{"formula": "trigonal Cd2CaO3", "sg": "P-3m1", "xc": "optPBE-vdW", "volume per atom [Å3/atom]": 13.8}
{"formula": "zincblende zinc(II) sulfide", "xc": "SevenNet-l3i5 (machine-learned potential)", "volume per atom [Å3/atom]": 20.2, "measured": "volume = 19.84 Å³/atom (diffraction)"}
{"formula": "CaCdAl4", "sg": "F-43m", "xc": "PBEsol", "volume per atom [Å3/atom]": 20.1}
{"formula": "NaLiAg2HfS4", "sg": "P-42m", "case": "+2% biaxial strain in the (001) plane", "xc": "rev-vdW-DF2", "volume per atom [Å3/atom]": 25.7}
{"formula": "cubic TaTi3C", "sg": "Pm-3m", "xc": "PBEsol", "volume per atom [Å3/atom]": 14.6}
{"formula": "orthorhombic RhVNb2", "sg": "Ama2", "xc": "PBEsol", "volume per atom [Å3/atom]": 15.5}
{"formula": "BaSrSn2N4", "sg": "I-4", "case": "+0.5% uniaxial strain along [110]", "xc": "r2SCAN", "volume per atom [Å3/atom]": 17.8}
{"formula": "orthorhombic NiLaCa", "sg": "Cmcm", "xc": "PBEsol", "volume per atom [Å3/atom]": 28.0}
{"formula": "trigonal ZrHfN", "sg": "P3m1", "xc": "TM", "volume per atom [Å3/atom]": 15.8}
{"formula": "Hg4CdSSe4", "sg": "Imm2", "xc": "PBEsol", "volume per atom [Å3/atom]": 28.1}
{"formula": "rhombohedral GeSi3", "sg": "R3m", "case": "+1.6% biaxial strain in the (0001) plane", "xc": "PBEsol", "volume per atom [Å3/atom]": 21.1}
{"formula": "tetragonal Al4Ga3As7", "sg": "I-4m2", "xc": "HSE06", "volume per atom [Å3/atom]": 22.9}
{"formula": "monoclinic Mo2SeTe3", "sg": "Pm", "case": "+1.5% uniaxial strain along [100]", "xc": "vdW-DF2", "volume per atom [Å3/atom]": 28.6}
{"formula": "orthorhombic V4WTa", "sg": "Cmmm", "xc": "PBEsol", "volume per atom [Å3/atom]": 14.1}
{"formula": "cubic AlAg2LiF6", "sg": "Fm-3m", "xc": "vdW-DF-C09", "volume per atom [Å3/atom]": 11.1}
{"formula": "trigonal TiTaSi2C4", "sg": "P3m1", "xc": "r2SCAN", "volume per atom [Å3/atom]": 12.0}
{"formula": "monoclinic SnHgAg2S3Se", "sg": "Cm", "case": "-2% uniaxial strain along [010]", "xc": "PBEsol", "volume per atom [Å3/atom]": 24.5}
{"formula": "tetragonal ZnBeTe2", "sg": "P-4m2", "xc": "r2SCAN", "volume per atom [Å3/atom]": 25.5}
{"formula": "tetragonal MgCaPH", "sg": "P4/nmm", "xc": "PBEsol", "volume per atom [Å3/atom]": 16.9}
{"formula": "cubic CuPdIrTi", "sg": "F-43m", "xc": "HSE06", "volume per atom [Å3/atom]": 13.9}
{"formula": "monoclinic Nb3TaB3C", "sg": "Cm", "xc": "HSE06", "volume per atom [Å3/atom]": 11.0}
{"formula": "pyrochlore lutetium digermanate", "xc": "PET-MAD-S 1.6 (machine-learned potential)", "volume per atom [Å3/atom]": 10.7, "measured": "Lu2Ge2O7 (P41212): volume = 12.43 Å³/atom (diffraction)"}
{"formula": "trigonal NbTaSi3C5", "sg": "P3m1", "case": "at 1.5 GPa", "xc": "r2SCAN", "volume per atom [Å3/atom]": 11.8}
{"formula": "rhombohedral AlBN2", "sg": "R3m", "case": "+1% biaxial strain in the (0001) plane", "xc": "SOGGA11", "volume per atom [Å3/atom]": 8.2}
{"formula": "tetragonal Ga2CuLiSe4", "sg": "I-4", "case": "+0.75% uniaxial strain along [110]", "xc": "PET-MAD-S 1.6 (machine-learned potential)", "volume per atom [Å3/atom]": 22.6}
{"formula": "orthorhombic PtIrNiNb", "sg": "Pmmm", "xc": "MS-B86bl", "volume per atom [Å3/atom]": 14.1}
{"formula": "orthorhombic Sn3ZrO8", "sg": "Pmmm", "xc": "r2SCAN", "volume per atom [Å3/atom]": 12.3}
{"formula": "tetragonal InNi5P", "sg": "P4/mmm", "xc": "AM05", "volume per atom [Å3/atom]": 12.0}
{"formula": "tetragonal AlGa2", "sg": "P4/mmm", "xc": "MACE-MPA-0 (machine-learned potential)", "volume per atom [Å3/atom]": 18.4}
{"formula": "rhombohedral NaH3N3C3O3Cl", "sg": "R3m", "case": "-2.25% biaxial strain in the (0001) plane", "xc": "PET-OMat-S (machine-learned potential)", "volume per atom [Å3/atom]": 14.4}
{"formula": "triclinic Al2Ag2Se2TeS", "sg": "P1", "xc": "rev-vdW-DF2", "volume per atom [Å3/atom]": 25.2}
{"formula": "orthorhombic AgSbSe2S", "sg": "Cmc21", "xc": "mBEEF", "volume per atom [Å3/atom]": 24.9}